Computed values

## Ga3PAs2 (Imm2), (010) surface, 11.8 Å film
HSE06@PBE results
calculated VBM–CBM gap: 1.58 eV

## MgGeO3 (C2/m, no. 12), (100)-oriented surface, film 16.0 angstroms in thickness
DFT-LDA results
calculated VBM–CBM gap: 1.81 eV
lab value: bulk MgGeO3 (Pbca): optical gap = 5.68 eV (polycrystal, 295 K, diffuse reflectance)

## HfSSe (P2/m, no. 10)
DFT (PBE) results
calculated VBM–CBM gap: 0.32 eV

## CuPt-ordered AlGaAs2
HSE06 hybrid DFT results
calculated VBM–CBM gap: 1.88 eV

## gallium aluminum arsenide Ga2AlAs3 (Imm2, no. 44), (010)-oriented surface, film 12.2 angstroms in thickness
PBE0@PBE results
calculated VBM–CBM gap: 2.28 eV

## scheelite-type ReAgO4, (001)-oriented surface, film 11.3 angstroms in thickness
HSE06@PBE results
calculated VBM–CBM gap: 3.74 eV

## Bi2O2Se (Fmmm, no. 69)
PBEsol0 results
calculated VBM–CBM gap: 1.77 eV

## strontium calcium silicide SrCaSi (Pnma, no. 62), (010)-oriented surface, film 9.8 angstroms in thickness
PBE+D4 results
calculated VBM–CBM gap: 0.33 eV